Benchmark for Nb2Mn9Ge8 (Pnma)

### Volume
| source | value | notes |
|---|---|---|
| r2SCAN meta-GGA | 14.64 Å³/atom | calculated |
| expt. | 14.49 Å³/atom | diffraction |